First-principles data

compound, symmetry, system, theory, remark, highest Γ-point phonon frequency [cm-1], measured
tetragonal ReMoO6, P4/mmm, -, DFT (LDA), without LO-TO splitting, 970, -
monoclinic ZrVSi4, P2/c, -, SevenNet-0 (machine-learned potential), without LO-TO splitting, 374, -
rhombohedral PbCdSeTe, R3m, at 4 GPa, PET-OMat-S (machine-learned potential), without LO-TO splitting, 149, -
wurtzite boron phosphide, -, -, DFT (LDA), without LO-TO splitting, 824, "BP (zinc blende, F-43m): highest zone-centre phonon = 794 cm⁻¹ (300 K, Raman scattering)"
TiW, Cmmm, +3.6% shear strain between [010] and [100], DFT (PBE), without LO-TO splitting, 229, -
GaAlP2, R3m, -, DFT (PBE), without LO-TO splitting, 426, -
trigonal Dy2CF2, P-3m1, -, SevenNet-l3i5 (machine-learned potential), without LO-TO splitting, 463, -
rhombohedral ordered Hg0.5Zn0.5Se, R3m, +2% biaxial strain in the (0001) plane, Stillinger-Weber (force field), without LO-TO splitting, 310, -
HfGe3O8, Immm, -, DFT (PBE), without LO-TO splitting, 821, -
tetragonal HfCrFe2, P4/mmm, -3.6% uniaxial strain along [001], PW91, without LO-TO splitting, 285, -
CdHgSSe, P3m1, "-3% biaxial strain in the (0001) plane, other dimensions held", optB88-vdW, without LO-TO splitting, 266, -
trigonal lithium indium telluride (LiInTe2), P3m1, -, DFT (PBEsol), without LO-TO splitting, 364, -
Ce2SnSiO8, I-4m2, -, SevenNet-0 (machine-learned potential), without LO-TO splitting, 821, -
tetragonal Cd2HgSeTe2, I-4m2, -, MACE-MPA-0 (machine-learned potential), without LO-TO splitting, 156, -
rock-salt yttrium monophosphide, Fm-3m, -, DFT (LDA), without LO-TO splitting, 267, -
Sn, P63/mmc, -, GFN1-xTB (tight binding), without LO-TO splitting, 221, "Sn (beta-Sn, body-centred tetragonal, I41/amd): highest zone-centre phonon = 125.1 cm⁻¹ (300 K, Raman scattering)"
wurtzite aluminum antimonide, -, -1% biaxial strain in the (10-10) plane, DFT (PBE), without LO-TO splitting, 317, unstrained AlSb (F-43m): highest zone-centre phonon = 319 cm⁻¹ (infrared reststrahlen reflectivity)
cubic lead titanium oxide, -, -, DFT (PBEsol), without LO-TO splitting, 486, "PbTiO3 (tetragonal perovskite, P4mm): highest zone-centre phonon = 626.8 cm⁻¹ (ceramic, 300 K, unpolarised Raman)"
trigonal Ga2AlAs3, P3m1, -2.4% biaxial strain in the (10-10) plane, DFT (PBE), without LO-TO splitting, 371, -
4H-silicon carbide, P6_3mc, +1.2% biaxial strain in the (0001) plane, EDIP (force field), without LO-TO splitting, 1091, "unstrained SiC (3C (zinc blende), F-43m): highest zone-centre phonon = 797.5 cm⁻¹ (292 K, FTIR reflectance)"
tetragonal ordered Sn0.5Si0.5O2, I4_1md, -, SevenNet-0+D3(BJ) (machine-learned potential), without LO-TO splitting, 849, -
TiTa3NbC5, R3m, -, SevenNet-l3i5 (machine-learned potential), without LO-TO splitting, 642, -
Y2GaN3, Cm, -, PET-OMAD-S (machine-learned potential), without LO-TO splitting, 657, -
tetragonal Si3C, P-4m2, -, DFT (PBEsol), without LO-TO splitting, 620, -
CaC2-type lutetium dicarbide, -, -, optB88-vdW, without LO-TO splitting, 1633, -
monoclinic HfSSe, C2/m, +1.2% shear strain between [010] and [100], PBE+D3(BJ), without LO-TO splitting, 309, -
rhombohedral silver chromium diselenide (AgCrSe2), R3m, "+1% biaxial strain in the (0001) plane, other dimensions held", DFT (PBE), without LO-TO splitting, 258, "unstrained AgCrSe2 (R3m): highest zone-centre phonon = 263.7 cm⁻¹ (single crystal, in the basal plane, 14 K, infrared reflectivity)"
hexagonal Sr2Y2CP2, P-6m2, -, DFT (PBEsol), without LO-TO splitting, 431, -
trigonal ordered Hg0.5Zn0.5S, P3m1, -, DFT (PBEsol), without LO-TO splitting, 326, -
cubic magnesium plumbide (Mg2Pb), Fm-3m, -3% uniaxial strain along [001], PW91, without LO-TO splitting, 223, -
Na2NiO2, Immm, -, DFT (PBE), without LO-TO splitting, 573, -
rhombohedral MgZnZr2O6, R3, -, MACE-MPA-0 (machine-learned potential), without LO-TO splitting, 696, -